At the PBEsol level, C3SiV4 in P63/mmc shows an elastic constant C33 of 425.9 GPa, an elastic constant C44 of 197.8 GPa, a Poisson's ratio (Hill average) of 0.242, a longitudinal speed of sound in a polycrystal of 9.179 km/s, a transverse speed of sound in a polycrystal of 5.358 km/s and an elastic Debye temperature of 823.9 K.
At the PBEsol level, YGaInN3 (yttrium gallium indium nitride) in P3m1 shows an elastic constant C33 of 343.6 GPa, an elastic constant C44 of 77.20 GPa, a Poisson's ratio (Hill average) of 0.334, a longitudinal speed of sound in a polycrystal of 6.143 km/s, a transverse speed of sound in a polycrystal of 3.066 km/s and an elastic Debye temperature of 446.2 K.
According to r2SCAN+D3(BJ), InGaS2 (indium gallium sulfide) in R3m has an elastic constant C33 of 56.86 GPa, an elastic constant C44 of 13.24 GPa and a Poisson's ratio (Hill average) of 0.247.
At the PBE level, CdHg3Zn2S6 in P3m1 shows an elastic constant C33 of 102.5 GPa, an elastic constant C44 of 17.21 GPa, a Poisson's ratio (Hill average) of 0.347, a longitudinal speed of sound in a polycrystal of 3.703 km/s, a transverse speed of sound in a polycrystal of 1.792 km/s and an elastic Debye temperature of 206.5 K.
According to PBE, epsilon-indium sulfide has an elastic constant C33 of 103.0 GPa and an elastic constant C44 of 17.68 GPa.
According to PBE, Ge2O6SnZr in P4/mmm has an elastic constant C33 of 287.3 GPa and an elastic constant C44 of 51.45 GPa.
According to PBEsol, lithium bismuthate in R-3c has an elastic constant C33 of 165.8 GPa, an elastic constant C44 of 78.91 GPa, a Poisson's ratio (Hill average) of 0.266, a longitudinal speed of sound in a polycrystal of 5.250 km/s, a transverse speed of sound in a polycrystal of 2.965 km/s and an elastic Debye temperature of 428.9 K.
At the PBEsol level, cesium platinide in P63/mmc shows an elastic constant C33 of 21.03 GPa, an elastic constant C44 of 11.37 GPa, a Poisson's ratio (Hill average) of 0.330, a longitudinal speed of sound in a polycrystal of 1.964 km/s, a transverse speed of sound in a polycrystal of 0.988 km/s and an elastic Debye temperature of 100.4 K.
According to PBE, wurtzite cadmium telluride in P63mc (hexagonal wurtzite as starting point) has an elastic constant C33 of 61.82 GPa, an elastic constant C44 of 11.01 GPa, a Poisson's ratio (Hill average) of 0.335, a longitudinal speed of sound in a polycrystal of 3.085 km/s, a transverse speed of sound in a polycrystal of 1.538 km/s and an elastic Debye temperature of 155.2 K. Measurements on CdTe (F-43m) find a Poisson's ratio of 0.4. Measurements on CdTe (phase not stated) find a Debye temperature of 158 K (low-temperature limit). Measurements on CdTe (zincblende, F-43m) find a longitudinal speed of sound of 3.4 km/s (300 K) and a transverse speed of sound of 1.7 km/s (300 K).
At the PBEsol level, silver chloride in P63mc shows an elastic constant C33 of 38.51 GPa and an elastic constant C44 of 1.84 GPa.
According to PBEsol, Ge2Si in P3m1 has an elastic constant C33 of 166.5 GPa and an elastic constant C44 of 48.38 GPa.
According to LDA, 3R-MoS2 in R3m has an elastic constant C33 of 58.80 GPa, an elastic constant C44 of 25.34 GPa and a Poisson's ratio (Hill average) of 0.210. Measurements on it find a C33 of 48.32 GPa (3-layer polytype, Raman interlayer breathing modes) and a C44 of 16.9 GPa (3-layer polytype, Raman interlayer shear modes).
According to GFN1-xTB (tight binding), Ge5PbSi4 in I-4m2 has an elastic constant C33 of 101.3 GPa and an elastic constant C44 of 37.19 GPa.
At the PBE+D3(BJ) level, 2H-tin disulfide in P-3m1 shows an elastic constant C33 of 30.98 GPa, an elastic constant C44 of 11.48 GPa and a Poisson's ratio (Hill average) of 0.235. Measurements on it find a C33 of 39 GPa (2H (also labelled 1T), trigonal berndtite, single crystal, 295 K, rho*v_L^2 from time-domain Brillouin scattering velocity).
At the PBEsol level, KLaHf2O6 (potassium lanthanum hafnium oxide) in P4/mmm shows an elastic constant C33 of 380.7 GPa, an elastic constant C44 of 76.67 GPa, a Poisson's ratio (Hill average) of 0.270, a longitudinal speed of sound in a polycrystal of 6.332 km/s, a transverse speed of sound in a polycrystal of 3.555 km/s and an elastic Debye temperature of 493.7 K.
According to PBE+D3(BJ), SSeZr in P3m1 has an elastic constant C33 of 44.33 GPa and an elastic constant C44 of 8.13 GPa.
At the PBE level, gold in I4/mmm shows an elastic constant C33 of 154.0 GPa, an elastic constant C44 of 29.74 GPa, a transverse speed of sound in a polycrystal of 1.004 km/s and an elastic Debye temperature of 129.8 K. Measurements on Au (fcc, Fm-3m) find a transverse speed of sound of 1190 m/s and a Debye temperature of 165 K.
According to r2SCAN+rVV10, AlGaP2 in P3m1 has an elastic constant C33 of 196.1 GPa and an elastic constant C44 of 42.60 GPa.
At the PBEsol level, RbYF4 (rubidium yttrium fluoride) in R-3m shows an elastic constant C33 of 79.94 GPa, an elastic constant C44 of 27.47 GPa, a Poisson's ratio (Hill average) of 0.288, a longitudinal speed of sound in a polycrystal of 4.675 km/s, a transverse speed of sound in a polycrystal of 2.551 km/s and an elastic Debye temperature of 331.4 K.
At the PBE+D3(BJ) level, indium bismuthide in P4/nmm shows an elastic constant C33 of 47.55 GPa and an elastic constant C44 of 32.36 GPa.
According to PBE, SrGa2P2 (strontium gallium phosphide) in P63/mmc has an elastic constant C33 of 117.1 GPa, an elastic constant C44 of 43.73 GPa, a Poisson's ratio (Hill average) of 0.200, a longitudinal speed of sound in a polycrystal of 5.311 km/s, a transverse speed of sound in a polycrystal of 3.254 km/s and an elastic Debye temperature of 376.6 K.
At the PBEsol level, Tl2SnF6 (thallium tin fluoride) in P-3m1 shows an elastic constant C33 of 40.02 GPa, an elastic constant C44 of 12.16 GPa, a Poisson's ratio (Hill average) of 0.335, a longitudinal speed of sound in a polycrystal of 2.670 km/s, a transverse speed of sound in a polycrystal of 1.329 km/s and an elastic Debye temperature of 173.3 K.
According to PBEsol, C2SiTi in P3m1 has an elastic constant C33 of 361.1 GPa, an elastic constant C44 of 45.62 GPa, a Poisson's ratio (Hill average) of 0.317, a longitudinal speed of sound in a polycrystal of 9.152 km/s, a transverse speed of sound in a polycrystal of 4.742 km/s and an elastic Debye temperature of 698.0 K.
According to rVV10, NbWTe4 (niobium tungsten telluride) in P-6m2 has an elastic constant C33 of 47.58 GPa and an elastic constant C44 of 14.68 GPa.